Computed values

formula	space group	experimental value	method	remark	result
BaBeUN3	P2_1/m	-	r²SCAN	-	calculated smallest valence-to-conduction band separation at the same k-point 0.83 eV; calculated band gap in the presence of spin-orbit coupling 0.65 eV
Cs4Ni3O6	P-1	-	r²SCAN+U	-	calculated smallest valence-to-conduction band separation at the same k-point 0.90 eV
C22H30CuN4O14S2	P-1	-	HSE06	-	calculated smallest valence-to-conduction band separation at the same k-point 4.30 eV
K2CdSbH	P2_1/m	-	HSE06	-	calculated smallest valence-to-conduction band separation at the same k-point 1.56 eV; calculated band gap in the presence of spin-orbit coupling 1.44 eV; calculated smallest same-k valence-to-conduction gap with SOC 1.46 eV
aluminium sulphide	Cc	Al2S3 (P61): band gap = 4.1 eV; Al2S3 (α, P61): band gap = 4.1 eV (300 K)	HSE06	-	calculated smallest valence-to-conduction band separation at the same k-point 3.62 eV; calculated band gap in the presence of spin-orbit coupling 3.62 eV
Ba2PdIrO6	I4/m	-	r²SCAN	-	calculated smallest valence-to-conduction band separation at the same k-point 0.22 eV; calculated band gap in the presence of spin-orbit coupling 0.28 eV
Na2Mn(NH2)4	P2_1/c	-	HSE06	-	calculated smallest valence-to-conduction band separation at the same k-point 2.94 eV
YWO4Br	C2/m	-	HSE06	-	calculated smallest valence-to-conduction band separation at the same k-point 3.73 eV; calculated band gap in the presence of spin-orbit coupling 3.31 eV; calculated smallest same-k valence-to-conduction gap with SOC 3.67 eV
NdMoReO8	P2_1/c	-	HSE06	4f levels left out	calculated smallest valence-to-conduction band separation at the same k-point 4.96 eV; calculated band gap in the presence of spin-orbit coupling 4.87 eV; calculated smallest same-k valence-to-conduction gap with SOC 4.88 eV
Rb2NbCl5F	I4mm	-	r²SCAN+rVV10	-	calculated smallest valence-to-conduction band separation at the same k-point 0.86 eV
C11H13NO3	P-1	-	r²SCAN+rVV10	-	calculated smallest valence-to-conduction band separation at the same k-point 4.09 eV
Be2(AsO4)(OH)·2H2O	P2_1/c	-	HSE06	-	calculated smallest valence-to-conduction band separation at the same k-point 6.81 eV; calculated band gap in the presence of spin-orbit coupling 6.75 eV
Gd2VO4(PO4)	I-4m2	-	HSE06	-	calculated smallest valence-to-conduction band separation at the same k-point 4.64 eV
C11H15ClN4O	P-1	-	HSE06	-	calculated smallest valence-to-conduction band separation at the same k-point 4.05 eV; calculated band gap in the presence of spin-orbit coupling 4.05 eV
LiCuPaS3	P2_1/m	-	HSE06	-	calculated smallest valence-to-conduction band separation at the same k-point 0.83 eV
36H-carborundum	P3m1	SiC (4H, P63mc): band gap = 3.2 eV (scanning tunnelling spectroscopy); SiC (cubic, F-43m): smallest direct gap = 6.0 eV (300 K)	HSE06	-	calculated smallest valence-to-conduction band separation at the same k-point 3.93 eV; calculated band gap in the presence of spin-orbit coupling 2.71 eV
BiAuIn4Se8	R3m	-	HSE06	-	calculated smallest valence-to-conduction band separation at the same k-point 0.57 eV; calculated band gap in the presence of spin-orbit coupling 0.25 eV; calculated smallest same-k valence-to-conduction gap with SOC 0.50 eV
HgCdTe2	Pnma	-	r²SCAN+rVV10	-	calculated smallest valence-to-conduction band separation at the same k-point 0.80 eV; calculated band gap in the presence of spin-orbit coupling 0.69 eV
Ce2Ti2O5S2	I4/mmm	-	HSE06	-	calculated smallest valence-to-conduction band separation at the same k-point 0.81 eV
CaCoPoO5	C2/c	-	r²SCAN+U	-	calculated smallest valence-to-conduction band separation at the same k-point 0.30 eV; calculated band gap in the presence of spin-orbit coupling 0.27 eV
K3Cu2O4	Cmcm	-	HSE06	-	calculated smallest valence-to-conduction band separation at the same k-point 2.19 eV
Ca3Al2O6	I4/mmm	-	HSE06	-	calculated smallest valence-to-conduction band separation at the same k-point 4.39 eV; calculated band gap in the presence of spin-orbit coupling 4.21 eV
MnBr2F8	P-1	-	HSE06	-	calculated smallest valence-to-conduction band separation at the same k-point 2.74 eV
Zr2Rh2BiSb	Pm	-	HSE06	-	calculated smallest valence-to-conduction band separation at the same k-point 1.42 eV; calculated band gap in the presence of spin-orbit coupling 1.34 eV; calculated smallest same-k valence-to-conduction gap with SOC 1.34 eV